Calculated properties

CrV2S6 (space group C2/m)
functional: MS-PBEl
remark: doubtful
density of states within about 0.2 eV of the Fermi energy: 0.397 states/eV per atom

Na₄Ag₂I₅Cl (space group C2/m)
functional: HSE12
calculated band gap: 3.6 eV

C₁₃H₁₀N₄Te₅ (space group C2), +0.75% biaxial strain in the (010) plane
functional: r2SCAN+D4+SOC
calculated minimum direct band gap: 1.469 eV

8H-SiC, +3.6% shear strain between [11-20] and [1-100]
functional: evGW0@r2SCAN
calculated band gap: 2.3 eV
observed: unstrained SiC (8-layer polytype, P63mc): band gap = 2.8 eV (optical)

LaCo3CuC (space group P6/mmm)
functional: r²SCAN
density of states within about 0.4 eV of the Fermi energy: 0.739 states/eV per atom

LaLu₅N₆ (space group C2/m)
functional: HSE06
remark: doubtful: it includes the strain energy of another functional's geometry
formation energy per atom: -1.7 eV per atom

Pd₂NiSn₄ (space group R3̄m), +1.5% uniaxial strain along [1-100]
functional: r²SCAN
density of states within about 0.2 eV of the Fermi energy: 0.351 states/eV per atom
strain energy per atom: 1.067 meV atom⁻¹
σ_uniaxial (tensile > 0): 1.160 GPa

FePtPd₃Cu₃ (space group Pmm2)
functional: GAM
density of states within about 0.2 eV of the Fermi energy: 0.529 states/eV per atom
spin polarization near EF: -32.25 %
max. atomic spin moment ms: 3.336 μB

LaRhH₆ (space group R3̄m)
functional: r2SCAN+rVV10
harmonic mean of the directional hole effective masses: 0.420 mₑ

MgCd (space group Pmma)
functional: PBEsol
transverse wave speed cT in a polycrystalline solid: 1.996 km/s
elastic-constant Debye temperature TD: 242.9 K

ZrN (space group P6̄2m)
functional: r²SCAN
crystal density: 6.620 g/cm³
nearest-neighbor distance averaged over all atoms: 2.219 Å
length of lattice vector a: 5.477 Å
c lattice constant: 3.048 Å
⟨d⟩ from the N site to its 5 NNs: 2.249 Å
observed: ZrN (cubic, Fm-3m): density = 7.35 g/cm³ (theoretical density)

CoPt₂Pd₅ (space group I4/mmm), spins ferromagnetic
functional: WC
density of states within about 0.4 eV of the Fermi energy: 1.463 states/eV per atom
spin polarization near EF: -31.83 %
max. atomic spin moment ms: 2.181 μB

ZrWSe₄ (space group P2/m)
functional: LDA
density of states within about 0.2 eV of the Fermi energy: 0.565 states/eV per atom

LaHgSbS (space group R3̄m)
functional: r²SCAN
length of lattice vector a: 4.752 Å
c lattice constant: 35.83 Å
crystal density: 7.015 g/cm³
nearest-neighbor distance averaged over all atoms: 2.846 Å
distance from sulfur to the closest atom in its first coordination shell: 2.844 Å
longest S–X distance (X = first-shell neighbor): 2.883 Å

TlInSn2Bi2 (space group Cm)
functional: mBEEF
remark: doubtful: it includes the strain energy of another functional's geometry
formation energy per atom: 0.1 eV per atom

V₂Cr₂Al₅ (space group Immm), -1% biaxial strain in the (001) plane
functional: PBEsol+DMFT
largest persistent d-electron local moment in the paramagnet: 1.100 μB
maximum equal-time d-shell moment: 2.295 μB
quasiparticle mass enhancement: 1.851

Si₂H₂Cl₄ (space group P2₁/c)
functional: LDA
harmonic mean of the directional hole effective masses: 1.832 mₑ

InAlSe₂ (space group P4/mmm)
functional: r²SCAN
density of states within about 0.2 eV of the Fermi energy: 0.423 states/eV per atom
mean Fermi velocity ⟨vF⟩: 8.551 10⁵ m/s

Ti₃Nb₂V₂N₇ (space group R3m), at 5 GPa
functional: PBEsol
calculated band gap: 0.0 eV

Cu₃Ta₁₃ (space group Amm2)
functional: EAM (force field)
volume per atom: 17 Å^3/atom

Mg₄Sn₃GeAs₈ (space group P1), +2% uniaxial strain along [001]
functional: LC-ωPBE
calculated minimum direct band gap: 5.758 eV

Ag₂Li₂TiS₄ (space group I4̄2m), +2% uniaxial strain along [001], other dimensions held
functional: HSE06
nearest-neighbor distance averaged over all atoms: 2.376 Å
distance from titanium to the closest atom in its first coordination shell: 2.261 Å
longest Ti–X distance (X = first-shell neighbor): 2.261 Å

Ta₄TiC₅ (space group R3̄m)
functional: PET-OMat-S (machine-learned potential)
C44: 208.2 GPa
isotropic Poisson ratio (VRH): 0.250
speed of sound (longitudinal, polycrystalline): 6.575 km/s
transverse wave speed cT in a polycrystalline solid: 3.797 km/s
elastic-constant Debye temperature TD: 563.6 K

TaNbPd₄ (space group Cmmm), +1% biaxial strain in the (001) plane
functional: HSEsol
volume per atom: 16 Å^3/atom

Sr₃ZnBi₂O₉ (space group P3̄m1)
functional: r²SCAN
crystal density: 7.032 g/cm³
nearest-neighbor distance averaged over all atoms: 2.215 Å
length of lattice vector a: 5.818 Å
c lattice constant: 7.172 Å
⟨d⟩ from the Zn site to its 6 NNs: 2.042 Å

Ba2Zn7Cd (space group P-4m2)
functional: PET-OMat-S (machine-learned potential)
remark: doubtful: it relaxed to a cell whose proportions differ from the given one's by over 8%
formation energy per atom: -0.2 eV per atom

SiGe₃ (space group P3m1), +3% biaxial strain in the (0001) plane
functional: Tersoff (force field)
strain energy per atom: 22.38 meV atom⁻¹
average in-plane stress (tensile positive): 5.187 GPa

CdSn₃TeSe₃ (space group Amm2)
functional: HSE06
calculated band gap: 0.0 eV

Be₂SSe (space group I4̄2d), -3% biaxial strain in the (100) plane, other dimensions held
functional: PET-OMAD-S (machine-learned potential)
strain energy per atom: 17.89 meV atom⁻¹
average in-plane stress (tensile positive): -6.598 GPa

Ir₄CoAl₅ (space group P4/mmm)
functional: PBEsol
density of states within about 0.2 eV of the Fermi energy: 0.242 states/eV per atom
spin polarization near EF: 2.67 %
max. atomic spin moment ms: 0.310 μB

Ca₃N₂ (space group P6₃/mmc)
functional: HSE06
calculated band gap: 1.6 eV
observed: Ca3N2 (α, anti-bixbyite, Ia-3): band gap = 1.55 eV

Sn₂SSe₃ (space group Cm), Cm order with 46% unlike pairs
functional: rVV10
calculated band gap: 0.9 eV